{"formula": "hexagonal BaHg₅", "sg": "P6/mmm", "case": "(213̄0) slab", "xc": "r2SCAN meta-GGA", "work function [eV]": 3.60}
{"formula": "HfMnB4", "sg": "Cmmm", "xc": "r2SCAN meta-GGA", "net spin moment [μ_B/atom]": 0.00}
{"formula": "tetragonal Zr₂Nb₂In", "sg": "P4/nmm", "xc": "r2SCAN meta-GGA", "average volume per atom [Å^3/atom]": 20.8}
{"formula": "tetragonal Li₂NdAgBi", "sg": "P4/nmm", "case": "compare: mixture", "xc": "RPBE", "remark": "4f levels left out", "GGA-RPBE energy gap [eV]": 0.00}
{"formula": "NaBa3RuS6", "sg": "R-3c", "xc": "r2SCAN meta-GGA", "D_calc [g/cm^3]": 4.25, "atomisation energy per atom [eV/atom]": 4.42}
{"formula": "PdIn", "sg": "Pm-3m", "case": "(221) surface", "xc": "r2SCAN meta-GGA", "work function [eV]": 4.40}
{"formula": "tetragonal HgGaAlSiAs₄", "sg": "I4̄", "xc": "r²SCAN+rVV10", "computed band gap Eg [eV]": 1.15}
{"formula": "rhombohedral BeW₆O₁₂", "sg": "R3", "xc": "r2SCAN meta-GGA", "formation energy from the elements [eV/atom]": -2.12}
{"formula": "Na2Al4O7", "sg": "P-1", "xc": "DFT (PBEsol)", "static dielectric constant": 14.4}
{"formula": "4H-Ag", "sg": "P6₃/mmc", "xc": "r2SCAN meta-GGA", "bulk modulus [GPa]": 103, "measured": "Ag (Fm-3m): bulk modulus = 103.8 GPa (300 K, adiabatic)"}
{"formula": "tetragonal LaYO₂Te", "sg": "I4mm", "xc": "r2SCAN meta-GGA", "electronic contribution to the dielectric constant from r2SCAN": 6.30}
{"formula": "cubic ordered Hg₀.₂₅Cd₀.₇₅S", "sg": "P4̄3m", "xc": "full matrix elements in PBEsol, on HSE06's bands", "μe from full e–ph matrix elements [cm2/V·s]": 510}
{"formula": "triclinic Rb₂Si₄O₉", "sg": "P1̄", "xc": "r2SCAN meta-GGA", "D_calc [g/cm^3]": 2.75, "atomisation energy per atom [eV/atom]": 5.89, "measured": "Rb2Si4O9 (amorphous): density = 2.862 g/cm³"}
{"formula": "cubic Mg₄B₆O₁₃", "sg": "I4̄3m", "xc": "r2SCAN meta-GGA", "electronic contribution to the dielectric constant from r2SCAN": 2.71}
{"formula": "Li6Al2Si", "sg": "P-3m1", "case": "spin-orbit: if heavy", "xc": "phonons alone in r²SCAN, at 300 K", "intrinsic (phonon-limited) resistivity ρe-ph at room temperature (r²SCAN plus SOC correction, if any) [μΩ·cm]": 21.87, "electronic mean free path ℓ at room temperature from r²SCAN, with any spin–orbit coupling correction included [nm]": 10.2}
{"formula": "trigonal MgMn₂Se₂S", "sg": "P3m1", "case": "temperature: 300", "xc": "Boltzmann equation in the hybrid HSE06", "HSE06-BTE average phonon linewidth normalized by frequency at room temperature [%]": 1.27, "ratio of coherences' conductivity κC to total lattice thermal conductivity at room temperature (Boltzmann equation, HSE06) [%]": 1.98}
{"formula": "rhombohedral KCr(TeO₃)₂", "sg": "R3", "xc": "r²SCAN+U", "net spin moment [μ_B/atom]": 0.00}
{"formula": "cubic BeCoCr₄O₈", "sg": "F4̄3m", "xc": "r²SCAN+U", "net spin moment [μ_B/atom]": 0.00}
{"formula": "FePdO2", "sg": "R-3m", "xc": "r²SCAN+U", "formation energy from the elements [eV/atom]": -1.17}
{"formula": "monoclinic Ba₂SrCa₂Ge₂N₆", "sg": "C2/c", "case": "(111̄) slab", "xc": "r2SCAN meta-GGA", "valence band maximum below the vacuum level [eV]": 2.44}
{"formula": "orthorhombic W₂C", "case": "(101) slab", "xc": "r2SCAN meta-GGA", "work function [eV]": 4.43, "measured": "W2C (phase not stated): work function = 3.8 eV"}
{"formula": "olivine-type LiLuSiO₄", "case": "(001) slab", "xc": "r2SCAN meta-GGA", "surface energy γ [J/m2]": 1.19}
{"formula": "Li5AgSb2", "sg": "P-4m2", "case": "gap: HSE06, wavelength: 365, period: 100, width: 30, height: 150", "xc": "Meep, on r²SCAN with the gap of HSE06", "wire grid polarizer contrast ratio at 365 nm [dB]": 47.7, "wire-grid polarizer transmittance at 365 nm [%]": 51}
{"formula": "rhombohedral WBO₃", "sg": "R3̄c", "xc": "r²SCAN+U", "computed band gap Eg [eV]": 3.48}